1. zinc-blende CdSe in F-43m, +1.5% uniaxial strain along [111]: GGA-PBEsol volume 28.2 Å³ per atom [measured: unstrained CdSe (P63mc): volume 28.05 Å³/atom (diffraction)]
2. hexagonal HfCsBr3 in P63/mmc, lattice parameters set to CsHfI3 values: r²SCAN mean NN distance 3.048 angstrom, average Br-site bond length (2 nearest neighbors) 2.797 angstrom